When a N substitutional on O (site 3 of 3) in Ti<sub>2</sub>LaKO<sub>6</sub> [Amm2, orthorhombic] (1 in 18) is calculated with PBE (remark: doubtful), the largest atomic spin magnetic moment is 0.481 μB.

When a neutral Ga-on-Al antisite in AlGaO<sub>3</sub> [R-3, rhombohedral] (40-atom cell) is calculated with PBE, the theoretical largest energy gap near the Fermi level is 4.023 eV and the theoretical highest occupied to lowest unoccupied eigenvalue gap is 4.023 eV. In the lab, AlGaO3 (alloy, R-3c) shows a band gap of 6.45 eV (film, XPS energy-loss onset).

We ran PBE on an In substitutional on Cd in CdPb<sub>2</sub>S<sub>2</sub>Se [P3m1, trigonal] (1 in 4) and found that its cell parameter a is 4.173 Å, its c lattice constant is 10.29 Å, its mean distance between the dopant and its 6 nearest neighbours is 2.873 Å and its volumetric strain based on volume per atom is 0.641 %.

When a (11-20) slab of In<sub>5</sub>P<sub>2</sub>AsSb<sub>2</sub> [R3m, rhombohedral] (8.7 Å film) is calculated with HSEsol, the conduction band minimum below the vacuum level is 3.8 eV.

When a neutral As vacancy (site 3 of 3) in Al4As3Sb [P3m1] (32-atom cell, from the pure elements) is calculated with PBE (remark: doubtful: it includes the strain energy of another functional's geometry), the defect formation energy is 3.2 eV.

When the (001) surface of β-Sn [I41/amd] (4.0 Å film) is calculated with PBE, the surface formation energy is 0.5 J/m². In the lab, Sn (I41/amd) shows a mean surface energy of 0.685 J/m² (solid-vapour, at the melting point).

When the (001) surface of TiO2 [Pnma] (18.1 Å film) is calculated with PBE, the conduction band minimum below the vacuum level is 4.1 eV. Measurements on TiO2 (phase not stated) find an electron affinity of 4.2 eV (approximate, solar cell photoanode).

When ordered AlAs<sub>0.5</sub>P<sub>0.5</sub> [P-4m2, tetragonal] is calculated with GW (G₀W₀@PBEsol), the theoretical electronic band gap is 1.8 eV.

We ran LDA on a two-dimensional crystal of BiSbTe<sub>3</sub> [R3m, rhombohedral] (1 layer) and found that its theoretical electronic band gap is 0.8 eV.

When a (1 0 0) slab of ordered Ga<sub>0.5</sub>Al<sub>0.5</sub>N [Pmn2<sub>1</sub>, orthorhombic] (4.7 Å film) is calculated with HSE06@PBE, the theoretical electronic band gap is 2.9 eV.

When NiTeSe [P3m1] is calculated with PBEsol, the density of states within about 0.2 eV of the Fermi energy is 0.485 states/eV per atom and the mean Fermi speed is 5.538 10⁵ m/s.

When the (110) surface of CoNiSi4 [I41/amd] (7.5 Å film) is calculated with r²SCAN (remark: doubtful: it includes the strain energy of another functional's geometry), the surface formation energy is 1.7 J/m².

When ZrHfBr<sub>6</sub>Cl<sub>2</sub> [P1, triclinic] is calculated with PBE0 (remark: doubtful: it includes the strain energy of another functional's geometry), the mixing enthalpy with respect to P2 HfZrCl<sub>8</sub> and P2 HfZrBr<sub>8</sub> is 0.124 meV per atom.

When ThSb<sub>2</sub> [P4/nmm, tetragonal] is calculated with PBEsol, the density of states within about 0.2 eV of the Fermi energy is 0.407 states/eV per atom.

We ran PBE on the (11-20) surface of Pb2SeTe [R-3m] (9.0 Å film) and found that its conduction band minimum below the vacuum level is 3.7 eV.

We ran PET-OMat-S (machine-learned potential) on Sn<sub>4</sub>Pb<sub>4</sub>S<sub>4</sub>TeSe<sub>3</sub> [R3m, rhombohedral] and found that its elastic stiffness c44 is 19.45 GPa, its maximum zone-centre phonon frequency ω<sub>max</sub> of the modelled cell is 178.6 cm⁻¹, its mixing enthalpy with respect to R3m PbSnSSe and R3m PbSnSTe is 5.657 meV per atom, its Poisson's ratio ν<sub>H</sub> in the Hill approximation is 0.281, its polycrystalline longitudinal elastic wave velocity v<sub>l</sub> is 2.881 km s⁻¹ and its shear sound speed (polycrystalline) is 1.590 km s⁻¹.

We ran PBEsol on a (1 1 0) slab of PdPt<sub>3</sub>Mo<sub>2</sub> [Pmm2, orthorhombic] (4.5 Å film) and found that its WF is 5.2 eV.

We ran PBE on a (0 1 0) slab of VTaH [Fdd2, orthorhombic] (6.8 Å film) and found that its density of states within about 0.2 eV of the Fermi energy is 0.781 states/eV per atom.

We ran PBEsol on a (0 1 0) slab of VTaO<sub>5</sub> [P2<sub>1</sub>/m, monoclinic] (7.4 Å film) and found that its surface formation energy is 0.6 J/m².

We ran RPBE on SnTiHf<sub>2</sub>O<sub>8</sub> [Cm, monoclinic] and found that its theoretical electronic band gap is 2.9 eV.

We ran PW91 on a (11-20) slab of wurtzite InSb [P6<sub>3</sub>mc, hexagonal] (7.0 Å film) (remark: doubtful: it includes the strain energy of another functional's geometry) and found that its surface formation energy is 0.4 J/m².

When ScSi<sub>2</sub>TaO<sub>8</sub> [I-4m2, tetragonal] is calculated with PBE, the cell parameter a is 6.549 Å and the c lattice constant is 5.958 Å.

We ran r²SCAN on FeB-type TiSi [Pnma, orthorhombic] and found that its density of states within about 0.2 eV of the Fermi energy is 0.277 states/eV per atom.

We ran PBEsol on the (100) surface of orthorhombic OsB2 [Pmmn] (7.2 Å film) and found that its average nearest-neighbor distance ⟨d<sub>NN</sub>⟩ is 1.898 Å, its film thickness t from the outermost nuclear positions is 5.656 Å and its shortest nearest-neighbor distance is 1.725 Å.